Computed values

formula; space group; case; functional; remark; result
Al4Si4C7; R-3m; -; DFT (r2SCAN); -; enthalpy of formation -0.2 eV per atom
Ba2IrO5; Pnma; -; DFT (r2SCAN); -; compression modulus 90 GPa
Hg3Zn5Sn8P16; C2; -; r²SCAN+rVV10; -; enthalpy of formation -0.2 eV per atom
CuTa2S4; Pmn21; (001) surface; DFT (r2SCAN); -; adsorption energy of intact H2 (r²SCAN) -0.48 eV
ZnWN2; P63/mmc; -; DFT (r2SCAN); -; "G-modulus 108 GPa; Young's modulus 289 GPa"
ZnInSbTe; R3m; -; r²SCAN+rVV10; -; enthalpy of formation -0.3 eV per atom
CeCmO4; P4/mmm; -; DFT (r2SCAN); -; computed E_gap 0.3 eV
lithium aluminum oxide (LiAlO2); Fd-3m; -; hybrid DFT (HSE06); -; computed E_gap 8.3 eV
wurtz-stannite Cu2CdSiSe4; -; (230) face; DFT (r2SCAN); perhaps lowered by a distortion; surface energy σ 0.3 J m-2
TaVB2; Cmcm; pH: 1; a Pourbaix diagram (r²SCAN, with tabulated energies of ions and oxides); -; "Pourbaix decomposition energy at pH 1 and 0.3 V 3.28 eV per atom; atomic fraction lost to dissolution or gas evolution at pH 1 and 0.3 V (excluding O and H) 75 %; PBR based on oxygen-containing solid products (pH 1, 0.3 V) 1.0"
Zr5Cd4PbB8; P-6m2; -; DFT (r2SCAN); -; enthalpy of formation -0.7 eV per atom
AlTi2TaN4; P63/mmc; -; DFT (PBEsol); -; magnetic moment 0.0 μB per atom
BaNi5Ga3; P63/mmc; (0001) face, NSP calculation; DFT (r2SCAN); -; surface energy σ 0.8 J m-2
Ag2SiS3; P21/c; (001) face; DFT (r2SCAN); may be polar; surface energy σ 0.7 J m-2
ZrGeSi; I41/amd; -; DFT (r2SCAN); -; enthalpy of formation -0.6 eV per atom
Ni5Ge; Cmme; -; DFT (r2SCAN); -; compression modulus 211 GPa
Nb3Ir; Pm-3n; (211) surface; DFT (r2SCAN); -; surface energy σ 2.8 J m-2
ZrTa2N; P4/nmm; (110) face; DFT (r2SCAN); -; work function Φ 4.0 eV
Y3BiS6; C2/m; (001) face; band alignment in G0W0 (on r²SCAN's bands); -; "G₀W₀ ionization energy (IE) of the lowest-energy facet 8.10 eV; electron affinity χ at the G_0W_0 level 5.19 eV"
FeCoAlGe; F-43m; (110) face, slab: large; RPBE; -; "COOH adsorption energy (RPBE) -1.02 eV; HCOO adsorption energy (RPBE) -1.34 eV; DFT-RPBE adsorption energy of COOH relative to that of HCOO 0.32 eV"
Cs2Zr6Te9; P-62m; -; rev-vdW-DF2; -; enthalpy of formation -0.9 eV per atom
NaSr7Ir4Nb4O24; R3; (01-12) face; DFT (r2SCAN); -; surface energy σ 1.5 J m-2
CrTiN2; R-3m; -; DFT (r2SCAN); -; "largest local moment 2.23 μB; net magnetization 0.65 T; spin polarization ratio at the Fermi energy (absolute value) 81 %; energy by which FM order is favored over the best competing order 132 meV per magnetic atom"
Ca2GaAlO5; Ima2; (110) surface; DFT (r2SCAN); -; surface energy σ 1.5 J m-2
CoNiGa2Ge; P3m1; -; DFT (PBEsol); -; enthalpy of formation -0.4 eV per atom
PdIn2I8; C2/m; (20-1) surface; r²SCAN+rVV10; -; surface energy σ 0.1 J m-2
Hf3SnS8; P-3m1; -; hybrid DFT (HSE06); -; "computed direct band gap 0.60 eV; bandgap calculated with spin–orbit coupling (SOC) 0.59 eV"
Ni3GaB2; C2/m; -; DFT (r2SCAN); -; "crystallographic density D_x 7.98 g/cm^3; energy above the convex hull of competing phases 34 meV atom⁻¹; cohesive energy 5.14 eV per atom; electronic density of states at the Fermi level N(E_F) 0.26 per eV per atom"
PtCuBe4; F-43m; -; MS2; -; "crystallographic density D_x 8.79 g/cm^3; electronic density of states at the Fermi level N(E_F) 0.22 per eV per atom"
MgTi3Zn2Ga10; P4/mmm; -; DFT (r2SCAN); -; compression modulus 99 GPa
SrHf2(CN2)5; Pmmm; (100) surface; DFT (r2SCAN); -; surface energy σ 0.4 J m-2
Al12C5S8; I-4; (110) surface; r²SCAN+rVV10; -; surface energy σ 1.4 J m-2